Computed values

DFT-PBE gives ordered Mg₀.₅Zn₀.₅O (Cm) an energy of formation of -2.03 eV/atom.

PET-OMat-S (machine-learned potential) gives ordered Sn₀.₄Si₀.₆ (Cm) ((001) plane strained biaxially by -2%) an energy relative to the unstrained cell of 6.689 meV/atom and a mean in-plane stress, positive in tension of -2.111 GPa.

DFT-PBE gives Ti₄Al₂CN (P3̄m1) ((0001) plane strained biaxially by -0.5%) a volume of 13.5 Å³/atom.

When GaPO4 (C2221) is measured, a = 6.967, b = 6.967, c = 6.866 Å (diffraction, on the paper's own axes) and the density is 3.26 g/cm³ (orthorhombic (pseudotetragonal), metastable modification, X-ray density). DFT-PBE gives GaPO₄ (C222₁) a lattice constant a of 7.100 Å, a lattice constant b of 7.132 Å, a lattice constant c of 7.040 Å, a density of 3.069 g/cm³, a mean distance to the nearest neighbour of 1.598 Å and a shortest distance from Ga to another atom of 1.842 Å.

DFT (r2SCAN) predicts that ordered CdSe₀.₅Te₀.₅ (R3̄m) ([11̄00]–[0001] shear strain: +4.5%) has a mean distance to the nearest neighbour of 2.852 Å, a shortest distance from Se to its first shell of neighbours of 2.819 Å and a longest distance from Se to its first shell of neighbours of 2.914 Å.

DFT-PBEsol predicts that NbSiC₂ (P3m1) has a volume of 12.1 Å³/atom.

PBEsol+D3(BJ) predicts that InGaSeTe (P3m1) (remark: doubtful: it includes the strain energy of another functional's geometry) has an energy of formation of -0.31 eV/atom.

PBE0@PBE predicts that MgCdGaAl₃O₈ (R3m) has a computed smallest direct gap of 5.536 eV.

rSCAN gives PdNiAg2 (Pmmm) (spins ferromagnetic) a computed band gap of 0.00 eV.

DFT-PBE gives TaRu (P4/mmm) ((110) plane strained biaxially by +1%) a density of states within about 0.2 eV of the Fermi level of 0.996 states/eV per atom, a mean Fermi velocity of 4.977 10⁵ m/s, an energy relative to the unstrained cell of 2.862 meV/atom and a mean in-plane stress, positive in tension of 2.850 GPa.

DFT-PBEsol gives CoAl₇ (Pmmm) a density of states within about 0.2 eV of the Fermi level of 0.360 states/eV per atom.

GW (G0W0 from PBE) gives In₃P₂As (P3m1) ((0001) plane strained biaxially by +0.75%) a computed smallest direct gap of 0.812 eV.

DFT-PBE predicts that HoNi₄As₂ (P4₂/mnm) has an energy of formation of -0.63 eV/atom.

DFT-PBE predicts that Cu₃BrI₂ (Cm) (Imm2 ordered phase) has a volume of 26.5 Å³/atom.

DFT (LDA) gives Sr2CdMoS6 (I4/m) a density of states within about 0.2 eV of the Fermi level of 0.674 states/eV per atom and a largest spin moment on one atom of 0.003 μB.

PET-OMat-S (machine-learned potential) predicts that WNbMo₂ (C2/m) has an energy of formation of -0.06 eV/atom.